Calculated properties

Within GGA-PBEsol, ZrHfSiO6 (space group P2) (+1.5% uniaxial strain along [010]) is found to have a m_e* of 0.61 m_e.

Within CHGNet 0.3.0 (machine-learned potential), Na2Be2O3 (space group P21/c) (+2.25% shear strain between [001] and [010]) is found to have an E_strained − E_unstrained of 1.044 meV/atom and a τ_shear of 1.617 GPa.

zincblende zinc(II) oxide was studied in PBE+D3(BJ), where its Voigt–Reuss–Hill shear modulus equals 37.62 GPa, its VRH Young's modulus equals 103.5 GPa and its E − E_WZ equals 6.41 meV/atom. In experiments on ZnO (hexagonal, P63mc), the shear modulus is 45 GPa (polycrystal, 293 K). In experiments on ZnO (wurtzite, P63mc), the Young's modulus is 124 GPa.

Al3NPAs (space group P3m1, #156) was studied in GGA-PBE, where its heat of formation equals -0.5 eV per atom.

Within PET-OMAD-S+D3(BJ) (machine-learned potential), BaCaTi2O6 (space group Fm-3m) (on the lattice of BaSrTi2O6) is found to have a lowest q = 0 optical phonon frequency ν_opt (minus sign if imaginary) of -135.9 cm⁻¹.

Within r2SCAN meta-GGA, a free-standing 2D crystal of ordered HfS1.5Se0.5 is found to have a valence band maximum below the vacuum level of 6.4 eV.

Within PET-OMAD-S (machine-learned potential), Al7P4As3 (space group R3m, #160) (R3m atomic arrangement with 29% mixed pairs) is found to have a heat of formation of -0.5 eV per atom.

Ag3Al (space group I4/mmm, #139) was studied in GGA-PBE, where its heat of formation equals -0.1 eV per atom.

Within SevenNet-0 (machine-learned potential), iron(II) chloride (space group C2/m, #12) (remark: not the ground state; doubtful: it includes the strain energy of another functional's geometry) is found to have a heat of formation of -0.8 eV per atom. In the lab, FeCl2 (R-3m) shows a formation enthalpy of -341.3 kJ/mol (298.15 K, critical evaluation of calorimetric measurements).

Heusler TiFe2Sn (space group Fm-3m) (-1% biaxial strain in the (001) plane) was studied in GGA-PBE (remark: doubtful), where its electronic DOS in a window of about ±0.2 eV centered on the Fermi energy equals 0.113 states/eV per atom.

MoSSe (space group P-6m2, #187) (ε_biax = -2% in the (0001) plane) was studied in GW (G0W0@PBE), where its theoretical smallest valence-to-conduction band gap at the same k-point equals 1.538 eV.

CaMgNH (space group I41md) (+1.5% biaxial strain in the (100) plane, other dimensions held) was studied in GGA-PBE, where its E_strained − E_unstrained equals 2.937 meV/atom and its average in-plane stress (σ_xx + σ_yy)/2 (tensile > 0) equals 2.232 GPa.

wolframite indium tantalate (space group P2/c, #13) was studied in HSE06@PBE, where its theoretical smallest valence-to-conduction band gap at the same k-point equals 5.602 eV.

Within PBEsol+D3(BJ), cubic Ca3PCl3 (remark: doubtful: it includes the strain energy of another functional's geometry) is found to have a heat of formation of -2.1 eV per atom.

In2Cu (space group I4/mcm, #140) (20 GPa) was studied in GGA-PBEsol, where its density ρ equals 10.05 g/cm³, its mean nearest-neighbour distance equals 2.600 angstrom and its minimum nearest-neighbour distance for Cu equals 2.494 angstrom.

iron digermanide (space group Fmmm, #69) (ε_biax = -2% in the (001) plane) was studied in GGA-PBEsol, where its cell volume per atom equals 13 Å3/atom.